Compound & Symmetry & lab value & Theory & a-axis lattice constant [Å] & Cell parameter along the c axis [Å] \\
\hline
Cs2Hg6S7 & P42nm & a = 13.958, c = 4.159 Å (tetragonal) & PBE & 14.341 & 4.258 \\
Pd2In3 & P-3m1 & a = 4.537, c = 5.508 Å & optB88-vdW & 4.595 & 5.628 \\